Formula	Symmetry	System	Functional	Remark	Result	expt.
titanium selenide (Ti<sub>3</sub>Se<sub>2</sub>)	I4/mmm	-	rVV10	-	density of states within about 0.4 eV of the Fermi level 0.698 states/eV per atom	-
intermetallic WIr<sub>2</sub>Ga(110) surface	P4/mmm	thickness t = 10.0 Å	HSE06	-	calculated band gap 0.00 eV	-
CuGaTi2O6	R3	Pd substituting for Cu, 1 in 4	r2SCAN	-	calculated widest gap near the Fermi level 0.495 eV; calculated gap between filled and empty levels 0.000 eV	-
ordered Cd<sub>0.8</sub>Zn<sub>0.2</sub>Te(100) surface	I-4	thickness t = 20.2 Å	GAM	doubtful: it includes the strain energy of another functional's geometry	surface energy 0.41 J/m²	-
CuSbSnS<sub>4</sub>	Imma	substitutional P impurity at the Sb site (P<sub>Sb</sub>), sublattice concentration 1/4	LDA	-	density of states within about 0.4 eV of the Fermi level 0.231 states/eV per atom	-
ordered AlP<sub>0.4</sub>As<sub>0.4</sub>Sb<sub>0.2</sub>(11-20) surface	R3m	thickness t = 8.0 Å	SevenNet-l3i5 (machine-learned potential)	-	surface energy 0.65 J/m²	-
silver copper aluminum selenide (Ag<sub>2</sub>CuAlSe<sub>4</sub>)	I-4	neutral O interstitial defect (O<sub>i</sub>), 32-atom supercell	LDA	-	density of states within about 0.4 eV of the Fermi level 0.610 states/eV per atom	-
Bi<sub>2</sub>Sb<sub>4</sub>S<sub>3</sub>Te<sub>6</sub>	Cm	two-dimensional crystal, 1 ML	r²SCAN+D3(BJ)	doubtful	ionization potential 5.25 eV	-
ordered In<sub>0.6</sub>Al<sub>0.4</sub>P<sub>0.6</sub>Sb<sub>0.4</sub>	Cm	substitutional N impurity at the P site (N<sub>P</sub>) (site 3 of 3), sublattice concentration 1/9	HSE06	doubtful: it includes the strain energy of another functional's geometry	substitution energy 1.00 eV	-
monoclinic Cu<sub>2</sub>SiS<sub>3</sub>	-	substitutional Mo impurity at the Si site (Mo<sub>Si</sub>), sublattice concentration 1/6	DSH	-	calculated widest gap near the Fermi level 1.966 eV; calculated gap between filled and empty levels 1.966 eV; net spin moment of the cell 2 μB; largest spin moment on one atom 1.333 μB	undoped Cu2SiS3 (Cc): band gap 2.56 eV (powder)
RbPbTlBr6	P312	(11-20) surface, 3.8 Å film	PBEsol+D3(BJ)	-	ionization potential 6.47 eV	-
sodium indium bromide (Na<sub>4</sub>InBr<sub>5</sub>)	I4/m	(100) slab, thickness t = 14.4 Å	r2SCAN	-	calculated band gap 2.45 eV	-